Relaxed structures from a DFT study of Rh on Sb's site in Sb2Se3 (Pnma)

They can include metastable forms and reference structures, such as a clean host or a free molecule. Learned potentials proposed many of the starting structures, and made any amorphous part.

A periodic cell (RhSb23Se36, charge -3, atomic moments summing to 0.6 μB), relaxed in r2SCAN+rVV10 with forces of up to 0.18 eV/Å left:
60
Lattice="0 0 -11.609 0 -11.9659 0 -12.0115 0 0" pbc="T T T"
Sb -4.519 -9.177 -11.218
Sb -4.268 -0.984 -11.188
Sb -4.269 -5.057 -11.099
Se -10.256 -0.827 -11.098
Se -10.457 -8.904 -10.968
Se -10.404 -4.952 -10.979
Se -6.597 -5.049 -10.01
Se -6.702 -9.005 -9.87
Se -6.556 -0.997 -9.855
Sb -11.705 -6.919 -9.713
Sb -11.555 -2.852 -9.711
Sb -11.691 -10.918 -9.606
Se -3.379 -7.09 -9.455
Se -3.402 -11.022 -9.388
Se -3.387 -3.071 -9.362
Se -9.514 -10.903 -8.051
Se -9.528 -6.886 -8.058
Se -9.44 -2.877 -8.054
Sb -5.564 -7.087 -7.908
Sb -5.581 -10.999 -7.795
Sb -5.532 -3.087 -7.757
Se -0.641 -8.901 -7.294
Se -0.633 -4.841 -7.295
Se -0.645 -0.902 -7.256
Se -4.358 -8.998 -6.419
Se -4.379 -5.031 -6.363
Se -4.402 -1.033 -6.399
Sb -10.256 -4.896 -6.271
Sb -10.258 -8.852 -6.24
Sb -10.249 -0.887 -6.234
Sb -1.753 -10.838 -5.375
Sb -1.765 -6.874 -5.388
Se -7.469 -7.152 -5.287
Sb -1.763 -2.876 -5.343
Se -7.546 -11.081 -5.242
Se -7.489 -3.1 -5.186
Se -11.358 -10.867 -4.307
Se -11.356 -6.894 -4.35
Se -11.37 -2.894 -4.287
Sb -6.359 -5.127 -3.846
Sb -6.396 -1.075 -3.784
Sb -6.534 -9.096 -3.715
Se -2.48 -8.845 -3.533
Se -2.446 -4.903 -3.523
Se -2.491 -0.891 -3.528
Se -8.597 -5.157 -2.392
Se -8.7 -1.086 -2.418
Se -8.691 -9.075 -2.243
Sb -0.269 -8.847 -1.997
Sb -0.241 -4.864 -1.997
Sb -0.255 -0.867 -2.035
Se -5.343 -3.064 -1.594
Se -5.43 -7.102 -1.529
Se -5.878 -11.254 -1.16
Se -1.469 -10.848 -0.65
Sb -7.9 -7.121 -0.63
Se -1.471 -6.844 -0.628
Sb -7.748 -2.92 -0.578
Se -1.408 -2.847 -0.607
Rh -7.885 -0.36 -0.198

A periodic cell (RhSb23Se36, charge -1, atomic moments summing to 0.8 μB), relaxed in r2SCAN+rVV10 with forces of up to 0.13 eV/Å left:
60
Lattice="0 0 -11.609 0 -11.9659 0 -12.0115 0 0" pbc="T T T"
Sb -4.221 -9.014 -11.39
Sb -4.22 -0.915 -11.362
Sb -4.289 -4.952 -11.117
Se -10.42 -9.015 -10.951
Se -10.49 -5.033 -10.962
Se -10.449 -1.07 -10.941
Se -6.69 -9.178 -10.432
Se -6.691 -0.753 -10.431
Se -6.648 -4.987 -10.051
Sb -11.629 -11.01 -9.622
Sb -11.685 -7.034 -9.645
Sb -11.712 -3.034 -9.643
Se -3.477 -10.95 -9.472
Se -3.512 -7.029 -9.406
Se -3.553 -2.913 -9.385
Se -9.513 -6.996 -8.055
Se -9.534 -3.023 -8.054
Se -9.474 -10.992 -8.033
Sb -5.581 -10.931 -7.806
Sb -5.636 -6.967 -7.847
Sb -5.678 -2.949 -7.782
Se -0.635 -8.993 -7.271
Se -0.659 -4.997 -7.256
Se -0.644 -0.997 -7.28
Se -4.434 -8.943 -6.454
Se -4.561 -4.955 -6.458
Se -4.437 -0.957 -6.459
Sb -10.25 -8.99 -6.243
Sb -10.269 -5.016 -6.247
Sb -10.259 -1.035 -6.249
Sb -1.743 -2.986 -5.357
Sb -1.724 -10.968 -5.34
Sb -1.747 -6.981 -5.348
Se -7.517 -10.983 -5.157
Se -7.589 -7.053 -5.113
Se -7.592 -2.919 -5.126
Se -11.346 -10.979 -4.292
Se -11.369 -6.986 -4.318
Se -11.365 -3.011 -4.319
Sb -6.504 -4.994 -3.76
Sb -6.371 -9.013 -3.748
Sb -6.368 -0.977 -3.749
Se -2.461 -8.975 -3.527
Se -2.513 -4.982 -3.548
Se -2.468 -1 -3.528
Se -8.635 -4.962 -2.247
Se -8.411 -9.213 -2.031
Sb -0.268 -8.938 -1.988
Sb -0.325 -4.962 -1.979
Sb -0.272 -0.983 -1.996
Se -8.416 -0.758 -2.026
Se -5.183 -10.955 -1.584
Se -5.391 -6.935 -1.525
Se -5.396 -3.01 -1.509
Se -1.428 -10.938 -0.623
Se -1.505 -6.955 -0.634
Se -1.509 -2.961 -0.634
Rh -7.493 -10.959 -0.451
Sb -7.758 -7.076 -0.427
Sb -7.767 -2.884 -0.422

A periodic cell (RhSb23Se36, charge +1, atomic moments summing to 0.7 μB), relaxed in r2SCAN+rVV10:
60
Lattice="0 0 -11.609 0 -11.9659 0 -12.0115 0 0" pbc="T T T"
Sb -4.201 -8.968 -11.292
Sb -4.204 -0.949 -11.303
Sb -4.298 -4.96 -11.129
Se -10.436 -9.046 -10.984
Se -10.476 -5.048 -10.979
Se -10.463 -1.055 -10.969
Se -6.734 -9.166 -10.451
Se -6.717 -0.732 -10.424
Se -6.695 -4.996 -10.096
Sb -11.637 -11.011 -9.609
Sb -11.649 -7.046 -9.649
Sb -11.669 -3.032 -9.632
Se -3.497 -10.936 -9.422
Se -3.583 -7.031 -9.369
Se -3.609 -2.929 -9.368
Se -9.491 -10.994 -8.031
Se -9.506 -7.011 -8.04
Se -9.517 -3.021 -8.041
Sb -5.642 -10.934 -7.826
Sb -5.721 -6.978 -7.771
Sb -5.75 -2.954 -7.753
Se -0.649 -8.991 -7.276
Se -0.656 -5.005 -7.286
Se -0.649 -1.01 -7.284
Se -4.477 -8.946 -6.458
Se -4.571 -4.953 -6.474
Se -4.477 -0.95 -6.493
Sb -10.279 -9.001 -6.233
Sb -10.283 -5.019 -6.246
Sb -10.279 -1.031 -6.236
Sb -1.731 -10.971 -5.362
Sb -1.754 -6.983 -5.354
Sb -1.75 -2.997 -5.357
Se -7.542 -10.968 -5.117
Se -7.592 -7.039 -5.055
Se -7.591 -2.915 -5.086
Se -11.374 -10.986 -4.292
Se -11.391 -6.991 -4.306
Se -11.383 -3.013 -4.313
Sb -6.289 -9.002 -3.788
Sb -6.42 -4.98 -3.77
Sb -6.31 -0.961 -3.795
Se -2.502 -8.979 -3.544
Se -2.532 -4.987 -3.55
Se -2.504 -1 -3.545
Se -8.583 -4.935 -2.241
Se -8.35 -9.231 -2.039
Sb -0.336 -8.956 -1.988
Sb -0.371 -4.975 -1.964
Sb -0.345 -0.992 -1.97
Se -8.352 -0.722 -2.006
Se -5.324 -10.955 -1.498
Se -5.344 -6.934 -1.544
Se -5.342 -2.999 -1.505
Se -1.512 -10.943 -0.621
Se -1.542 -6.967 -0.61
Se -1.554 -2.967 -0.606
Rh -7.461 -10.942 -0.452
Sb -7.715 -7.011 -0.465
Sb -7.718 -2.913 -0.436

A periodic cell (RhSb23Se36, charge +2), relaxed in r2SCAN+rVV10 with forces of up to 0.15 eV/Å left:
60
Lattice="0 0 -11.609 0 -11.9659 0 -12.0115 0 0" pbc="T T T"
Sb -4.214 -9.216 -11.373
Sb -4.179 -1.163 -11.406
Sb -4.297 -5.179 -11.134
Se -10.542 -8.766 -10.955
Se -10.584 -4.929 -10.91
Se -9.632 -0.289 -10.894
Se -6.667 -9.373 -10.323
Se -6.549 -1.015 -10.314
Se -6.646 -5.142 -9.986
Sb -11.864 -6.882 -9.682
Sb -11.67 -10.746 -9.635
Se -3.441 -11.13 -9.45
Se -3.57 -7.181 -9.379
Se -3.497 -3.101 -9.394
Sb -11.699 -3.046 -9.339
Se -9.482 -10.942 -8.131
Se -9.564 -6.865 -8.111
Se -9.423 -2.833 -8.074
Sb -5.628 -11.039 -8.002
Sb -5.668 -3.252 -7.911
Sb -5.664 -7.163 -7.765
Se -0.682 -8.917 -7.409
Se -0.597 -4.726 -7.446
Se -0.695 -0.867 -7.269
Se -4.475 -1.133 -6.504
Se -4.528 -9.153 -6.428
Se -4.598 -5.147 -6.408
Sb -10.306 -8.76 -6.31
Sb -10.191 -4.891 -6.34
Sb -10.304 -0.851 -6.216
Sb -1.733 -10.791 -5.46
Sb -1.765 -2.801 -5.344
Sb -1.875 -6.877 -5.225
Se -7.649 -3.117 -5.051
Se -7.651 -11.278 -4.955
Se -7.672 -7.273 -5.005
Se -11.365 -6.854 -4.527
Se -11.38 -10.823 -4.337
Se -11.382 -2.895 -4.306
Sb -6.029 -1.22 -4.283
Sb -6.411 -9.249 -3.669
Sb -6.511 -5.198 -3.723
Se -2.532 -0.846 -3.589
Se -2.512 -8.839 -3.532
Se -2.505 -4.89 -3.519
Se -8.648 -5.154 -2.163
Sb -0.304 -0.876 -2.211
Se -8.416 -9.449 -1.874
Sb -0.3 -8.817 -1.919
Sb -0.298 -4.843 -1.913
Se -5.411 -7.132 -1.481
Se -5.473 -3.14 -1.481
Se -8.899 -0.884 -1.536
Se -5.372 -11.138 -1.448
Se -1.456 -10.837 -0.704
Se -1.402 -2.824 -0.668
Se -1.577 -6.831 -0.605
Sb -7.787 -7.235 -0.403
Sb -7.781 -3.193 -0.287
Rh -7.507 -11.187 -0.245

A periodic cell (RhSb23Se36), relaxed in r2SCAN+rVV10 with forces of up to 0.15 eV/Å left:
60
Lattice="0 0 -11.609 0 -11.9659 0 -12.0115 0 0" pbc="T T T"
Sb -4.227 -8.835 -11.302
Sb -4.25 -0.792 -11.315
Sb -4.336 -4.802 -11.154
Se -10.407 -9.234 -10.996
Se -10.51 -5.168 -10.972
Se -10.527 -1.216 -10.958
Se -6.72 -9.027 -10.423
Se -6.76 -0.587 -10.431
Se -6.696 -4.851 -10.067
Sb -11.631 -7.207 -9.657
Sb -11.668 -11.15 -9.61
Sb -11.738 -3.19 -9.617
Se -3.506 -10.825 -9.44
Se -3.561 -6.905 -9.404
Se -3.626 -2.772 -9.388
Se -9.557 -3.166 -8.052
Se -9.515 -11.146 -8.032
Se -9.498 -7.158 -8.048
Sb -5.647 -10.808 -7.799
Sb -5.7 -6.852 -7.825
Sb -5.753 -2.829 -7.768
Se -0.652 -9.128 -7.281
Se -0.674 -5.172 -7.305
Se -0.685 -1.147 -7.293
Se -4.47 -8.819 -6.46
Se -4.595 -4.827 -6.486
Se -4.496 -0.832 -6.454
Sb -10.301 -5.194 -6.254
Sb -10.278 -9.18 -6.232
Sb -10.304 -1.213 -6.242
Sb -1.741 -11.121 -5.372
Sb -1.771 -3.146 -5.363
Sb -1.759 -7.142 -5.349
Se -7.529 -10.852 -5.162
Se -7.611 -6.935 -5.102
Se -7.633 -2.783 -5.091
Se -11.378 -11.121 -4.297
Se -11.388 -7.122 -4.298
Se -11.397 -3.159 -4.331
Sb -6.343 -8.88 -3.787
Sb -6.359 -0.848 -3.766
Sb -6.519 -4.874 -3.742
Se -2.548 -5.123 -3.553
Se -2.507 -1.134 -3.555
Se -2.499 -9.117 -3.538
Se -8.656 -4.839 -2.239
Se -8.392 -9.075 -2.057
Sb -0.311 -9.087 -2.013
Sb -0.373 -5.092 -1.984
Sb -0.345 -1.119 -1.97
Se -8.415 -0.56 -1.996
Se -5.381 -10.827 -1.504
Se -5.4 -6.794 -1.526
Se -5.415 -2.877 -1.502
Se -1.506 -11.069 -0.641
Se -1.518 -7.097 -0.633
Se -1.576 -3.09 -0.628
Rh -7.506 -10.784 -0.441
Sb -7.78 -6.889 -0.445
Sb -7.79 -2.726 -0.404

A periodic cell (RhSb23Se36, charge -1, atomic moments summing to 0.8 μB), relaxed in r2SCAN+rVV10 with forces of up to 0.12 eV/Å left:
60
Lattice="0 0 -11.609 0 -11.9659 0 -12.0115 0 0" pbc="T T T"
Sb -4.236 -8.906 -11.355
Sb -4.229 -0.803 -11.37
Sb -4.296 -4.838 -11.101
Se -10.393 -9.13 -10.946
Se -10.49 -5.123 -10.942
Se -10.473 -1.174 -10.922
Se -6.7 -9.069 -10.406
Se -6.706 -0.651 -10.423
Se -6.654 -4.892 -10.03
Sb -11.633 -11.098 -9.617
Sb -11.668 -7.14 -9.639
Sb -11.721 -3.14 -9.611
Se -3.487 -10.865 -9.459
Se -3.514 -6.928 -9.39
Se -3.572 -2.818 -9.37
Se -9.483 -11.097 -8.013
Se -9.507 -7.097 -8.036
Se -9.536 -3.119 -8.035
Sb -5.593 -10.839 -7.793
Sb -5.644 -6.881 -7.835
Sb -5.694 -2.861 -7.769
Se -0.638 -9.09 -7.25
Se -0.659 -1.09 -7.261
Se -0.665 -5.101 -7.247
Se -4.441 -8.858 -6.442
Se -4.576 -4.864 -6.446
Se -4.456 -0.866 -6.442
Sb -10.252 -9.117 -6.228
Sb -10.277 -5.136 -6.229
Sb -10.272 -1.157 -6.226
Sb -1.751 -3.107 -5.355
Sb -1.733 -11.084 -5.322
Sb -1.743 -7.108 -5.321
Se -7.517 -10.892 -5.145
Se -7.584 -6.959 -5.109
Se -7.606 -2.827 -5.097
Se -11.354 -11.074 -4.274
Se -11.364 -7.077 -4.287
Se -11.38 -3.108 -4.305
Sb -6.372 -8.917 -3.741
Sb -6.511 -4.906 -3.74
Sb -6.376 -0.886 -3.725
Se -2.469 -9.066 -3.503
Se -2.518 -5.079 -3.531
Se -2.479 -1.096 -3.512
Se -8.642 -4.879 -2.231
Se -8.409 -9.099 -2.026
Sb -0.268 -9.032 -1.981
Sb -0.336 -5.047 -1.966
Sb -0.291 -1.076 -1.972
Se -8.426 -0.649 -1.999
Se -5.195 -10.861 -1.569
Se -5.39 -6.843 -1.516
Se -5.401 -2.915 -1.5
Se -1.434 -11.027 -0.604
Se -1.497 -7.048 -0.616
Se -1.529 -3.048 -0.611
Rh -7.505 -10.849 -0.434
Sb -7.759 -6.957 -0.422
Sb -7.768 -2.771 -0.395

A periodic cell (RhSb23Se36, charge -2), relaxed in r2SCAN+rVV10 with forces of up to 0.20 eV/Å left:
60
Lattice="0 0 -11.609 0 -11.9659 0 -12.0115 0 0" pbc="T T T"
Se -9.827 -9.73 -11.439
Sb -4.228 -8.761 -11.355
Sb -4.311 -0.677 -11.385
Sb -4.366 -4.673 -11.183
Se -10.479 -1.401 -10.971
Se -10.554 -5.39 -10.842
Se -6.709 -8.93 -10.47
Se -6.83 -0.459 -10.503
Se -6.726 -4.762 -10.068
Sb -11.563 -10.651 -9.798
Sb -11.731 -3.293 -9.718
Se -3.509 -10.743 -9.485
Sb -11.934 -7.401 -9.444
Se -3.567 -6.797 -9.446
Se -3.67 -2.66 -9.408
Se -9.527 -11.032 -7.95
Se -9.67 -7.221 -8.003
Se -9.588 -3.163 -7.991
Sb -5.699 -6.739 -7.878
Sb -5.63 -10.719 -7.803
Sb -5.759 -2.735 -7.762
Se -0.753 -1.105 -7.173
Se -0.761 -5.113 -7.116
Se -0.721 -9.108 -7.01
Se -4.411 -8.717 -6.532
Se -4.579 -4.73 -6.501
Se -4.456 -0.742 -6.466
Sb -10.35 -1.166 -6.259
Sb -10.355 -5.143 -6.194
Sb -10.273 -9.155 -6.131
Sb -1.763 -3.132 -5.262
Sb -1.762 -11.192 -5.18
Se -7.411 -10.742 -5.175
Sb -1.775 -7.146 -5.194
Se -7.546 -6.849 -5.162
Se -7.613 -2.691 -5.099
Se -11.376 -3.13 -4.229
Se -11.375 -11.148 -4.133
Se -11.399 -7.061 -4.136
Sb -6.185 -8.758 -3.867
Sb -6.522 -4.775 -3.741
Sb -6.313 -0.777 -3.742
Se -2.469 -9.117 -3.391
Se -2.535 -5.078 -3.39
Se -2.481 -1.143 -3.357
Se -8.684 -4.775 -2.269
Se -8.289 -8.908 -2.241
Se -8.439 -0.469 -2.082
Sb -0.183 -9.124 -1.993
Sb -0.322 -5.119 -1.874
Sb -0.23 -1.154 -1.807
Se -5.314 -10.745 -1.588
Se -5.413 -2.792 -1.555
Se -5.37 -6.673 -1.549
Rh -7.551 -10.646 -0.561
Se -1.438 -7.152 -0.551
Se -1.401 -11.004 -0.523
Sb -7.773 -6.813 -0.495
Se -1.549 -3.115 -0.494
Sb -7.855 -2.587 -0.428

A periodic cell (RhSb23Se36, charge -4), relaxed in r2SCAN+rVV10 with forces of up to 0.18 eV/Å left:
60
Lattice="0 0 -11.609 0 -11.9659 0 -12.0115 0 0" pbc="T T T"
Se -9.838 -9.791 -11.479
Sb -4.215 -8.82 -11.451
Sb -4.373 -0.757 -11.348
Sb -4.419 -4.787 -11.142
Se -10.454 -1.435 -10.947
Se -10.539 -5.414 -10.821
Se -6.744 -9.061 -10.681
Se -6.902 -0.522 -10.576
Se -6.803 -4.861 -10.184
Sb -11.58 -10.678 -9.816
Sb -11.738 -3.319 -9.723
Se -3.63 -10.701 -9.506
Se -3.658 -6.976 -9.496
Sb -11.961 -7.448 -9.435
Se -3.673 -2.734 -9.428
Se -9.531 -11.06 -7.96
Sb -5.862 -10.285 -7.956
Se -9.682 -7.241 -8.011
Se -9.609 -3.192 -7.981
Sb -5.782 -7.244 -7.748
Sb -5.655 -2.752 -7.543
Se -0.767 -1.143 -7.164
Se -0.776 -5.143 -7.089
Se -0.703 -9.139 -7.001
Se -4.458 -0.763 -6.413
Se -4.212 -8.772 -6.325
Se -4.442 -4.639 -6.288
Sb -10.374 -5.145 -6.169
Sb -10.374 -1.21 -6.223
Sb -10.234 -9.179 -6.144
Sb -1.775 -11.282 -5.187
Se -7.413 -10.764 -5.247
Sb -1.756 -7.222 -5.173
Se -7.498 -6.969 -5.238
Sb -1.847 -3.207 -5.23
Se -7.62 -2.784 -5.157
Se -11.364 -11.191 -4.16
Se -11.358 -3.149 -4.2
Se -11.344 -7.103 -4.095
Sb -6.398 -4.827 -3.881
Sb -6.268 -0.827 -3.874
Sb -6.178 -8.846 -3.847
Se -2.432 -9.166 -3.365
Se -2.498 -5.128 -3.344
Se -2.458 -1.173 -3.326
Se -8.64 -4.857 -2.396
Se -8.341 -8.965 -2.325
Se -8.477 -0.597 -2.228
Sb -0.131 -9.158 -1.992
Sb -0.24 -5.141 -1.897
Sb -0.175 -1.189 -1.804
Se -5.349 -10.873 -1.707
Se -5.389 -6.719 -1.642
Se -5.389 -2.857 -1.609
Rh -7.592 -10.727 -0.687
Se -1.361 -7.185 -0.558
Sb -7.803 -6.784 -0.584
Sb -7.85 -2.663 -0.552
Se -1.388 -11.036 -0.521
Se -1.503 -3.14 -0.511

A periodic cell (RhSb23Se36, charge -4), relaxed in r2SCAN+rVV10 with forces of up to 0.16 eV/Å left:
60
Lattice="0 0 -11.609 0 -11.9659 0 -12.0115 0 0" pbc="T T T"
Sb -4.21 -8.967 -11.513
Sb -4.372 -0.837 -11.287
Rh -6.465 -10.023 -11.137
Sb -4.413 -4.945 -11.083
Se -10.525 -9.075 -10.93
Se -10.499 -5.07 -10.949
Se -10.532 -1.113 -10.936
Se -6.696 -0.567 -10.211
Se -6.709 -5.033 -9.992
Sb -11.773 -7.055 -9.665
Sb -11.781 -3.101 -9.657
Sb -11.804 -11.084 -9.637
Se -3.335 -10.873 -9.487
Se -3.554 -7.073 -9.493
Se -3.511 -2.911 -9.452
Se -7.128 -9.118 -8.974
Se -9.606 -3.052 -8.066
Se -9.642 -11.108 -8.041
Se -9.628 -6.986 -8.04
Sb -5.493 -10.913 -7.808
Sb -5.67 -6.992 -7.84
Sb -5.578 -2.958 -7.666
Se -0.687 -9.032 -7.279
Se -0.719 -5.026 -7.276
Se -0.735 -1.05 -7.256
Se -4.37 -4.89 -6.401
Sb -10.288 -9.052 -6.274
Se -4.418 -8.902 -6.346
Sb -10.33 -5.031 -6.227
Sb -10.341 -1.115 -6.234
Se -4.324 -1.137 -6.249
Sb -1.896 -2.98 -5.366
Se -7.578 -11.015 -5.326
Sb -1.798 -10.984 -5.329
Se -7.57 -6.956 -5.294
Sb -1.79 -6.997 -5.345
Se -7.582 -2.974 -5.294
Se -11.389 -11.008 -4.314
Se -11.386 -7.034 -4.328
Se -11.44 -3.056 -4.296
Sb -6.525 -9.031 -3.799
Sb -6.53 -4.977 -3.802
Sb -6.553 -0.958 -3.746
Se -2.463 -8.995 -3.518
Se -2.514 -5.034 -3.509
Se -2.481 -1.014 -3.495
Se -8.731 -9.026 -2.397
Se -8.658 -4.964 -2.268
Se -8.706 -0.963 -2.26
Sb -0.239 -8.972 -1.986
Sb -0.287 -4.961 -2.029
Sb -0.227 -1.047 -2.02
Se -5.382 -6.992 -1.718
Se -5.406 -10.929 -1.641
Se -5.475 -2.966 -1.539
Se -1.43 -10.997 -0.682
Se -1.465 -6.959 -0.662
Se -1.524 -2.999 -0.669
Sb -7.929 -2.946 -0.677
Sb -7.52 -7.832 -0.379

A periodic cell (RhSb23Se36, charge -1, atomic moments summing to 0.5 μB), relaxed in r2SCAN+rVV10 with forces of up to 0.22 eV/Å left:
60
Lattice="0 0 -11.609 0 -11.9659 0 -12.0115 0 0" pbc="T T T"
Se -9.938 -9.739 -11.27
Sb -4.254 -8.735 -11.318
Sb -4.323 -0.643 -11.339
Sb -4.339 -4.663 -11.131
Se -10.51 -5.196 -10.882
Se -10.51 -1.355 -10.93
Se -6.732 -8.881 -10.415
Se -6.836 -0.437 -10.445
Se -6.713 -4.729 -10.058
Sb -11.469 -11.151 -9.75
Sb -11.661 -7.195 -9.562
Sb -11.764 -3.245 -9.576
Se -3.524 -10.713 -9.456
Se -3.549 -6.77 -9.413
Se -3.659 -2.638 -9.379
Se -9.456 -11.168 -7.956
Se -9.508 -7.182 -7.99
Se -9.578 -3.179 -7.982
Sb -5.649 -10.689 -7.792
Sb -5.685 -6.726 -7.843
Sb -5.769 -2.705 -7.748
Se -0.671 -9.147 -7.179
Se -0.68 -5.19 -7.221
Se -0.704 -1.144 -7.228
Se -4.441 -8.701 -6.482
Se -4.592 -4.697 -6.476
Se -4.488 -0.713 -6.451
Sb -10.274 -9.194 -6.189
Sb -10.302 -5.201 -6.172
Sb -10.319 -1.22 -6.204
Sb -1.738 -11.158 -5.304
Sb -1.734 -7.206 -5.274
Sb -1.764 -3.189 -5.345
Se -7.478 -10.717 -5.147
Se -7.558 -6.823 -5.121
Se -7.627 -2.668 -5.076
Se -11.401 -3.171 -4.263
Se -11.374 -11.147 -4.208
Se -11.361 -7.135 -4.215
Sb -6.258 -8.757 -3.792
Sb -6.505 -4.76 -3.743
Sb -6.374 -0.729 -3.706
Se -2.462 -9.14 -3.458
Se -2.541 -5.133 -3.485
Se -2.523 -1.162 -3.487
Se -8.66 -4.734 -2.254
Se -8.363 -8.884 -2.152
Sb -0.222 -9.149 -1.968
Sb -0.353 -1.157 -1.952
Se -8.474 -0.435 -2.018
Sb -0.372 -5.117 -1.931
Se -5.377 -10.704 -1.524
Se -5.386 -6.653 -1.529
Se -5.424 -2.755 -1.516
Se -1.456 -11.076 -0.568
Se -1.449 -7.151 -0.578
Se -1.57 -3.122 -0.551
Rh -7.597 -10.608 -0.473
Sb -7.773 -6.758 -0.465
Sb -7.8 -2.588 -0.411

A periodic cell (RhSb47Se72, charge -3, atomic moments summing to 0.6 μB), relaxed in r2SCAN+rVV10:
120
Lattice="0 11.9659 11.609 0 11.9659 -11.609 -12.0115 0 11.609" pbc="T T T"
Se -0.64 10.917 -7.311
Se -0.63 14.918 -7.328
Sb -1.753 8.93 -5.375
Sb -1.753 12.934 -5.394
Sb -6.343 10.826 -3.806
Se -2.501 10.942 -3.565
Se -2.473 14.937 -3.582
Se -2.493 6.941 -3.54
Se -8.516 10.848 -2.237
Sb -0.34 2.935 -2
Sb -0.301 6.93 -1.999
Sb -0.295 10.936 -2.048
Sb -0.294 14.923 -1.993
Sb -0.327 18.896 -2.006
Se -5.346 8.845 -1.541
Se -5.335 12.86 -1.53
Se -5.342 16.866 -1.54
Se -1.473 12.928 -0.655
Se -1.519 16.898 -0.652
Se -1.506 4.954 -0.647
Se -1.43 8.971 -0.63
Se -1.529 20.871 -0.636
Sb -7.709 12.866 -0.46
Sb -7.69 8.835 -0.422
Sb -4.219 10.85 0.404
Sb -4.25 14.879 0.423
Sb -4.229 6.81 0.485
Sb -4.279 18.896 0.482
Se -10.478 10.901 0.632
Se -6.603 10.86 1.444
Se -6.602 6.88 1.524
Se -6.614 14.851 1.471
Se -6.624 18.84 1.546
Sb -11.662 12.917 1.972
Se -3.421 4.849 2.189
Se -3.408 8.871 2.213
Se -3.43 12.85 2.201
Se -3.426 16.84 2.231
Se -3.44 20.804 2.279
Se -9.49 12.91 3.529
Se -9.47 16.908 3.533
Se -9.498 8.909 3.553
Sb -5.6 4.822 3.703
Sb -5.565 8.86 3.819
Sb -5.567 12.876 3.831
Sb -5.596 16.85 3.802
Sb -5.599 20.826 3.822
Se -0.602 6.98 4.253
Se -0.603 10.924 4.326
Se -0.644 14.904 4.338
Se -0.64 18.894 4.341
Se -4.407 2.942 5.18
Se -4.407 6.948 5.181
Se -4.4 10.897 5.179
Se -4.409 14.831 5.184
Se -4.431 18.76 5.239
Se -4.445 22.807 5.202
Sb -10.254 14.929 5.343
Sb -10.258 6.936 5.377
Sb -10.258 10.936 5.353
Sb -10.251 18.909 5.35
Sb -1.752 4.95 6.191
Sb -1.739 8.92 6.229
Se -7.511 4.822 6.333
Sb -1.742 12.909 6.253
Sb -1.766 16.893 6.254
Se -7.517 8.86 6.38
Se -7.561 12.842 6.365
Se -7.505 16.799 6.407
Se -7.525 20.785 6.463
Se -11.358 16.918 7.236
Se -11.378 4.934 7.326
Se -11.372 8.945 7.288
Se -11.366 12.931 7.253
Sb -6.319 2.872 7.714
Sb -6.37 6.834 7.724
Sb -6.433 10.874 7.806
Sb -6.338 18.78 7.793
Sb -6.521 14.794 7.903
Se -2.497 6.924 8.037
Se -2.521 10.904 8.056
Se -2.53 14.897 8.071
Se -8.566 6.764 9.212
Se -8.697 10.87 9.188
Se -8.495 2.879 9.325
Se -8.648 14.794 9.406
Se -8.523 18.808 9.366
Sb -0.356 10.908 9.625
Se -5.363 8.901 10.087
Se -5.421 16.758 10.121
Se -5.851 12.651 10.486
Sb -7.806 9.059 11.029
Se -1.551 12.904 10.969
Sb -7.743 4.94 11.054
Sb -7.857 16.703 11.064
Rh -7.927 11.603 11.442
Sb -4.273 10.936 12.01
Sb -4.483 14.663 11.99
Se -10.286 11.082 12.142
Se -10.467 2.936 12.227
Se -10.408 6.94 12.227
Se -10.463 14.944 12.244
Se -10.475 18.886 12.249
Se -6.682 14.863 13.334
Se -6.556 10.91 13.376
Sb -11.637 4.97 13.562
Sb -11.492 9.007 13.571
Sb -11.627 12.951 13.606
Sb -11.684 16.896 13.574
Sb -11.674 20.881 13.595
Se -3.432 12.858 13.866
Se -9.384 8.973 15.181
Se -9.475 12.933 15.197
Se -9.514 16.904 15.172
Sb -5.64 12.845 15.369
Sb -10.236 10.945 16.998
Sb -10.266 14.931 16.997
Se -7.532 12.824 18.036
Se -11.356 8.918 18.907
Se -11.363 12.909 18.929
